AlB₃N₄ (No. 44), external pressure of 2 GPa; GFN1-xTB (tight binding); calculated Eg^dir: 1.651 eV
InAl₅P₆ (indium aluminum phosphide) (No. 156); HSE06@PBE; calculated Eg^dir: 2.482 eV
monoclinic ZrO₂, external pressure of 7.5 GPa; GW (G0W0@PBEsol); calculated Eg^dir: 5.697 eV; vs experiment: ZrO2 (monoclinic, P21/c) at ambient pressure: smallest direct gap 5.3 eV (electron energy loss spectroscopy)
tetragonal zircon BiVO4 (I41/amd); DFT-PBE; calculated Eg^dir: 2.653 eV
LaTaO₄ (lanthanum tantalum oxide) (No. 4); DFT-HSE06; calculated Eg^dir: 4.118 eV
ordered Sn₀.₂₅Ge₀.₇₅Te (No. 6), under biaxial strain of +3% in the (001) plane, other dimensions fixed; DFT (LDA); calculated Eg^dir: 0.364 eV
fluorite-type SrF₂, +2% biaxial strain parallel to (110); GW (G0W0@PBE); calculated Eg^dir: 10.14 eV
orthorhombic CaF₂, uniaxial strain ∥ [010]: -3%; HSE06@PBE; calculated Eg^dir: 10.09 eV; vs experiment: unstrained CaF2 (Fm-3m): smallest direct gap 12.1 eV (far-UV reflectance)